With PET-OMat-S+D3(BJ) (machine-learned potential), we obtain for kawazulite (Bi2Te2Se) (uniaxial [1-100] strain of +3%, laterally clamped) an energy difference ΔE with respect to the unstrained lattice of 6.343 meV atom⁻¹ and a stress along the uniaxial loading direction (positive for tension) of 2.102 GPa. With GGA-PBEsol, we obtain for CsCdHgGaSe4 (space group C2) a hole effective mass mh* harmonically averaged over directions of 1.002 m0 and a highest zone-center phonon frequency of the computed cell of 251.6 1/cm. With r2SCAN meta-GGA, we obtain for AgCuSc2Se4 (space group I-42m) (+0.75% [001] uniaxial strain) an energy difference ΔE with respect to the unstrained lattice of 0.100 meV atom⁻¹ and a stress along the uniaxial loading direction (positive for tension) of 0.166 GPa. Calculations on InGaPSb (space group P21/m) with HSE06 hybrid DFT yield a V/N of 23.1 Å3/atom. Calculations on K2VI3F (space group Immm) with MS1 yield a net magnetization of 0.43 μ_B/atom. Calculations on SrCaZnGa (space group F-43m) (using the SrCaMgGa cell parameters) with AM05 yield a D(E) averaged from about 0.2 eV below to about 0.2 eV above EF of 0.675 states/eV per atom. Calculations on Ag2TeF6 (space group R-3) with HSE12 yield a calculated smallest valence-to-conduction band gap at the same k-point of 4.548 eV. With sX-LDA, we obtain for HfTiSnPtSe8 (space group P2/m) a calculated VBM–CBM gap of 0.00 eV. With r²SCAN+rVV10, we obtain for ZnCd3As8 (space group P-3m1) (remark: doubtful: it includes the strain energy of another functional's geometry) a ΔHf of 0.10 eV/atom. With GGA-PBEsol, we obtain for AlB3N4 (space group P-43m) (+3% [111] uniaxial strain) a wavenumber of the lowest-lying optical phonon at the Brillouin zone centre (negative if imaginary) of 449.3 1/cm, an isotropic average of the lattice thermal conductivity tensor at 300 K of 101.9 W/m-K, a phonon thermal conductivity perpendicular to the c-axis at 300 K of 106.9 W/m-K, a phonon thermal conductivity along the c-axis at 300 K of 91.94 W/m-K and an isotopically pure lattice thermal conductivity κ_pure at 300 K, averaged over x, y and z of 106.5 W/m-K. Calculations on FeIrSi2 (space group P4/mmm) with GGA-PBEsol yield a ΔHf of -0.45 eV/atom. Calculations on 1T-vanadium(IV) sulfide (space group P-3m1) with r²SCAN+D3(BJ)+SOC yield a calculated VBM–CBM gap of 0.00 eV. Calculations on magnesium monosulfide (MgS) (space group R3m) with vdW-DF-C09 (remark: without LO-TO splitting) yield a highest Γ-point phonon frequency of 372 1/cm. As measured, MgS (Fm-3m) has a highest zone-centre phonon of 240 cm⁻¹ (infrared spectroscopy). With DFT-LDA, we obtain for GaAlS2Se (space group Cm) a polycrystalline shear wave velocity of 2.588 km s⁻¹ and a Debye temperature from elastic constants of 306.8 K. With GGA-PBEsol, we obtain for La3Bi6SbAs2 (space group C2/m) a wavenumber of the lowest-lying optical phonon at the Brillouin zone centre (negative if imaginary) of 25.86 1/cm. With HSE06 hybrid DFT, we obtain for Ag2SbS3 (space group Imm2) (remark: doubtful: it relaxed to a cell whose proportions differ from the given one's by over 8%) a V/N of 24.9 Å3/atom. Calculations on GaAlO3 (space group P21/m) with TPSS (remark: doubtful: it includes the strain energy of another functional's geometry) yield a ΔHf of -2.46 eV/atom. Calculations on Rb2TlInO4 (space group P2/m) ((010)-plane biaxial strain: -1%) with r2SCAN meta-GGA yield a d_max from In to its first coordination shell of 2.257 Å and a strain along the (010) plane normal of 0.832 %. With DFT-LDA, we obtain for potassium hexafluoroosmate(V) (KOsF6) (space group R-3m) a net magnetization of 0.38 μ_B/atom. With GGA-PBEsol, we obtain for Mg2ZnAs2 (space group P3m1) an a of 4.131 Å, a c lattice constant of 6.694 Å, a ρ of 4.428 g/cm3 and a mean nearest-neighbour distance of 2.608 Å. Calculations on Li2GeSe3 (space group Imm2) with HSE06 hybrid DFT yield a d_max from Se to its first coordination shell of 2.639 Å. Calculations on SrNa2SiS3Se (space group Cm) with DFT-LDA (remark: doubtful: it includes the strain energy of another functional's geometry) yield a ΔHf of -1.35 eV/atom. With r2SCAN meta-GGA, we obtain for SnSi6C (space group P3m1) (under an applied pressure of 10 GPa) a V/N of 17.5 Å3/atom. With GGA-PBEsol, we obtain for LiLaNI (space group R3m) a wavenumber of the lowest-lying optical phonon at the Brillouin zone centre (negative if imaginary) of 54.78 1/cm, an average high-frequency dielectric constant of 6.096, an isotropic average of the lattice thermal conductivity tensor at 300 K of 2.797 W/m-K, a phonon thermal conductivity perpendicular to the c-axis at 300 K of 3.659 W/m-K, a phonon thermal conductivity along the c-axis at 300 K of 1.073 W/m-K and an isotopically pure lattice thermal conductivity κ_pure at 300 K, averaged over x, y and z of 2.799 W/m-K. With HSE06+D3(BJ), we obtain for rhombohedral diantimony tritelluride (space group R-3m) (+1.6% [1-100] uniaxial strain) (remark: doubtful: the gap is so narrow that the bands may be crossed or inverted) a calculated VBM–CBM gap of 0.05 eV. As measured, unstrained Sb2Te3 (tetradymite, R-3m) has a band gap of 0.3 eV (298 K). With DFT-LDA, we obtain for Zn2Si (space group Fm-3m) a V/N of 15.8 Å3/atom. With GGA-PBEsol, we obtain for Ti2InC (space group R3m) a D(E) averaged from about 0.2 eV below to about 0.2 eV above EF of 0.322 states/eV per atom and a Fermi-surface average of vF of 4.281 10⁵ m/s. With HSE06 hybrid DFT, we obtain for CoSi (space group Pnma) (-0.5% uniaxial strain along [010]) a D(E) averaged from about 0.2 eV below to about 0.2 eV above EF of 0.158 states/eV per atom. Calculations on Zr2PdBi3 (space group P-4m2) (on the lattice of Zr2PdSb3) with r2SCAN meta-GGA yield a mean nearest-neighbour distance of 2.918 Å and a d_avg (Bi site to first-shell neighbours) of 2.958 Å. Calculations on RbNaAuSb (space group Ama2) with DFT-LDA yield a calculated smallest valence-to-conduction band gap at the same k-point of 0.738 eV. Calculations on Ga4N2PAs (space group P-42m) with GGA-PBEsol yield a wavenumber of the lowest-lying optical phonon at the Brillouin zone centre (negative if imaginary) of 106.6 1/cm, an isotropic average of the lattice thermal conductivity tensor at 300 K of 23.88 W/m-K, a phonon thermal conductivity perpendicular to the c-axis at 300 K of 23.85 W/m-K, a phonon thermal conductivity along the c-axis at 300 K of 23.95 W/m-K and an isotopically pure lattice thermal conductivity κ_pure at 300 K, averaged over x, y and z of 24.30 W/m-K. Calculations on Ge2As2S2Te3 (space group R3m) with r²SCAN+rVV10 yield a V/N of 25.0 Å3/atom.